orthorhombic CoMnSi (space group Pnma), under uniaxial strain of +2% in the [010] direction / r2SCAN / length of lattice vector a: 5.735 angstrom / cell length b: 3.779 angstrom / c: 6.704 angstrom / ρ_calc: 6.489 g cm⁻³ / average nearest-neighbor distance ⟨d_NN⟩: 2.357 angstrom / shortest Si–neighbor distance in the first coordination shell: 2.257 angstrom [experiment: CoMnSi (orthorhombic Pnma): a = 5.869, b = 3.687, c = 6.854 Å (300 K, neutron powder diffraction, on the paper's own axes)]
C6N6S3 (space group P21) / r2SCAN+D3(BJ) / hole effective mass (harmonic mean over directions): 3.692 m0